DFT results

We ran RPBE on the (110) surface of Li2GeO3 (Cmc21) (4.8 Å film) and found that its electron affinity χ is 2.0 eV.

We ran r²SCAN on Sn$_{6}$In$_{6}$Au$_{6}$Pd$_{11}$Cd (P31m, No. 157) and found that its density of states within about 0.4 eV of the Fermi energy is 0.354 states/eV per atom.

When SnSSe (P3m1, No. 156) is calculated with HSE06, the theoretical widest band gap in the vicinity of the Fermi level is 1.071 eV and the theoretical occupied-unoccupied gap is 1.071 eV. In experiments on SnSSe (alloy, P-3m1), the band gap is 1.59 eV (nanostructure, diffuse reflectance).

When LiNaCl$_{2}$(110) (P4/mmm, No. 123) (13.4 Å slab) is calculated with GGA-PBEsol, the electron affinity χ is 1.4 eV.

We ran GGA-PBEsol on vanadium at the Hf position in AuHf$_{2}$ (I4/mmm, No. 139) (-0.75% biaxial strain in the (001) plane, 1/18 doping) and found that its cell parameter a is 3.185 Å, its cell length c is 11.55 Å, its mean dopant–neighbour distance over the 12 closest atoms is 3.007 Å and its lattice volume change on a per-atom basis is -1.035 %.

We ran GGA-PBEsol on N at the O position (N$_{O}$) in rutile-type SiO$_{2}$ (+1% equibiaxial strain parallel to (001), N doping level 6.25%) and found that its total spin magnetic moment of the cell is 1 Bohr magnetons and its largest atomic spin magnetic moment is 0.528 Bohr magnetons.

When a (110) film of MgO (about 10 Å thick, with Ni for the outermost Mg) is calculated with GGA-PBEsol, the WF is 5.6 eV.

We ran GGA-PBEsol on a neutral Al-site vacancy (V$_{Al}$) (site 2 of 3) in Al$_{3}$PAs$_{2}$ (Cc, No. 9) (36-atom host supercell) and found that its average outward displacement of the defect's nearest neighbors is -0.166 Å and its largest displacement of a host atom is 0.261 Å.